DFT results

crystal	space group	system	experiment	functional	remark	result
W2SiO6	P21/c	-	-	r²SCAN	-	ρ_calc 7.82 g/cm3; energy relative to the most stable decomposition products 80 meV per atom; E_coh 6.51 eV per atom; total density of states (TDOS) at EF 0.06 per eV per atom
tetradymite-type Sb2Te2Se	-	-	bulk modulus = 44 GPa (powder, high-pressure X-ray diffraction)	r2SCAN+D4	-	bulk modulus 28 GPa
CoNb3S6	P6322	-	density = 5.14 g/cm³ (X-ray)	r2SCAN+rVV10	-	ρ_calc 5.12 g/cm3; energy relative to the most stable decomposition products -13 meV per atom; E_coh 5.60 eV per atom; total density of states (TDOS) at EF 0.37 per eV per atom
BiWO4	P2/c	-	-	r2SCAN+U	-	net spin moment 0.0 μB/atom
Zn2InAlSeS4	R3m	-	-	optB86b-vdW	-	volume 21 A^3/atom
In13P11S3	P3	-	-	HSE	-	theoretical Eg^dir 1.09 eV
MgVSiO4	Imma	(121) face	-	r²SCAN	may be polar	specific surface energy 1.8 J m-2
SrAgBi	Pnma	(210) face	-	r2SCAN+rVV10	-	valence band maximum below the vacuum level 3.8 eV
CaAlC2	C2/m	-	-	r2SCAN+rVV10	-	net spin moment 0.0 μB/atom
Na2Ba3Pd4O8	Pm	-	-	r²SCAN	-	volume 17 A^3/atom
Sr4Tc5O15	P4/m	(120) face	-	r²SCAN	-	specific surface energy 1.2 J m-2
CoMn2S3	Cmc21	-	-	r2SCAN+rVV10	-	E_form -0.9 eV per atom
GeIrO4	P-421m	-	-	r²SCAN	-	volume 10 A^3/atom
Mo(N3)3	Pm-3m	(210) surface	-	r²SCAN	may be polar	specific surface energy 0.1 J m-2
Cs2BaMn4P4	I4/mmm	-	-	r2SCAN+rVV10	-	site magnetic moment (max.) 3.76 μ_B; saturation magnetisation μ_0M_s 0.00 T; magnetic energy difference ΔE = E_other − EFM (lowest-energy other order) -489 meV per magnetic atom
MgNi6Ga	P4/mmm	(001) face	-	GGA-PBEsol	-	specific surface energy 2.0 J m-2
Ba2NbMoO6	R-3m	-	-	HSE	-	theoretical Eg^dir 1.35 eV; ρ_calc 6.79 g/cm3; energy relative to the most stable decomposition products 21 meV per atom
Ti2Zn3Si	P63/mmc	-	-	r²SCAN	-	ρ_calc 6.11 g/cm3; energy relative to the most stable decomposition products 95 meV per atom; E_coh 3.41 eV per atom; total density of states (TDOS) at EF 0.26 per eV per atom
TaOI2Br	C2/m	-	-	HSE	-	theoretical Eg^dir 1.97 eV
omega-phase Ti	-	-	Ti (P63/mmc): volume = 17.66 Å³/atom (diffraction)	r²SCAN	-	volume 17 A^3/atom
WMn6Al	Pmmm	-	-	r²SCAN	-	volume 14 A^3/atom
TiWN3	P2/m	-	-	r²SCAN	-	E_form -1.0 eV per atom
Ca4O3	P-3	-	-	r²SCAN	-	E_form -2.7 eV per atom
Ba3RhAs3	Cmme	-	-	r²SCAN	the magnetic order is undecided	site magnetic moment (max.) 0.17 μ_B; saturation magnetisation μ_0M_s 0.02 T; absolute value of the spin polarization at EF 27 %